{"compound": "NbTi3Si4", "space_group": "Pm", "method": "PBE", "density [g/cm³]": 4.811, "mean distance to the nearest neighbour [Å]": 2.494, "lattice constant a [Å]": 5.027, "lattice constant b [Å]": 3.667, "lattice constant c [Å]": 6.531, "β of the conventional cell [°]": 90.05}
{"compound": "Ru3Ir", "space_group": "Pm-3m, No. 221", "method": "PBEsol", "density [g/cm³]": 15.20, "mean distance to the nearest neighbour [Å]": 2.674, "lattice constant a [Å]": 3.782, "mean distance from the Ir site to its 12 nearest neighbours [Å]": 2.674}
{"compound": "ordered Ge0.75Sn0.25I2", "space_group": "P3m1, No. 156", "method": "rev-vdW-DF2", "density [g/cm³]": 5.074, "mean distance to the nearest neighbour [Å]": 3.066, "lattice constant a [Å]": 4.290, "lattice constant c [Å]": 27.75, "mean distance from the Ge site to its 6 nearest neighbours [Å]": 3.029}
{"compound": "YMgNa3Se4", "space_group": "P-43m, No. 215", "method": "PBE", "density [g/cm³]": 3.141, "mean distance to the nearest neighbour [Å]": 2.756, "lattice constant a [Å]": 6.409, "mean distance from the Mg site to its 4 nearest neighbours [Å]": 2.741}
{"compound": "HfZn2GeO6", "space_group": "R3, No. 146", "method": "PBEsol", "density [g/cm³]": 7.572, "mean distance to the nearest neighbour [Å]": 1.936, "lattice constant a [Å]": 5.138}
{"compound": "CrNbB7C", "space_group": "Pm, No. 6", "method": "PBEsol", "density [g/cm³]": 4.870, "mean distance to the nearest neighbour [Å]": 1.816, "lattice constant a [Å]": 4.880, "lattice constant b [Å]": 2.883, "lattice constant c [Å]": 5.636, "β of the conventional cell [°]": 90.46}
{"compound": "delta-Al3Pd2", "space_group": "P-3m1, No. 164", "method": "r2SCAN", "density [g/cm³]": 6.141, "mean distance to the nearest neighbour [Å]": 2.534, "lattice constant a [Å]": 4.210, "lattice constant c [Å]": 5.175, "mean distance from the Pd site to its 11 nearest neighbours [Å]": 2.687, "observed": "density 6.132 g/cm³ (X-ray), a = 4.21, c = 5.15 Å"}
{"compound": "Ge5C7", "space_group": "Cm, No. 8", "method": "PBEsol", "density [g/cm³]": 5.563, "mean distance to the nearest neighbour [Å]": 1.747, "lattice constant a [Å]": 18.77, "lattice constant b [Å]": 2.855, "lattice constant c [Å]": 5.073, "β of the conventional cell [°]": 100.9}
{"compound": "Au4OS", "space_group": "P-43m, No. 215", "method": "PBEsol", "density [g/cm³]": 11.52}
{"compound": "cubic lanthanum aluminate", "space_group": "Pm-3m, No. 221", "system": "-0.5% (001) biaxial strain", "method": "PBEsol", "density [g/cm³]": 6.686, "mean distance to the nearest neighbour [Å]": 2.033, "shortest distance from Al to its first shell of neighbours [Å]": 1.874, "longest distance from Al to its first shell of neighbours [Å]": 1.890, "strain normal to the (001) plane [%]": 0.357, "observed": "unstrained LaAlO3 (pseudocubic perovskite, R-3c): density 6.51 g/cm³ (single crystal, 298 K)"}
{"compound": "KYHf2O6", "space_group": "Amm2", "method": "PBEsol", "density [g/cm³]": 7.115, "mean distance to the nearest neighbour [Å]": 2.126, "lattice constant a [Å]": 8.174, "lattice constant b [Å]": 5.688, "lattice constant c [Å]": 5.833, "mean distance from the O site to its first shell of neighbours [Å]": 2.142}
{"compound": "Ba2YNbO6", "space_group": "Fm-3m", "method": "PBE", "density [g/cm³]": 5.933, "mean distance to the nearest neighbour [Å]": 2.235, "lattice constant a [Å]": 8.520, "mean distance from the Y site to its 6 nearest neighbours [Å]": 2.250, "observed": "density 6.11 g/cm³, a = 8.432 Å (diffraction)"}